Simulation summary

SrO2 (strontium peroxide) (Cmcm), (001)-plane biaxial strain: +1%; DD-RSH-CAM; calculated lowest direct band-gap energy E_dir 7.543 eV
InAlP2 (P-4m2), at 1 GPa; HSE06; calculated lowest direct band-gap energy E_dir 2.115 eV [expt.: In0.5Al0.5P (zincblende random alloy, F-43m): smallest direct gap 2.6 eV (film, low-temperature optical absorption)]
H4PbNCl3 (R3), +2.25% [1-100]/[0001] shear strain; LMBJ; calculated lowest direct band-gap energy E_dir 4.147 eV
KRb2VO4 (I-42m), at 2.5 GPa; DD-RSH-CAM; calculated lowest direct band-gap energy E_dir 7.942 eV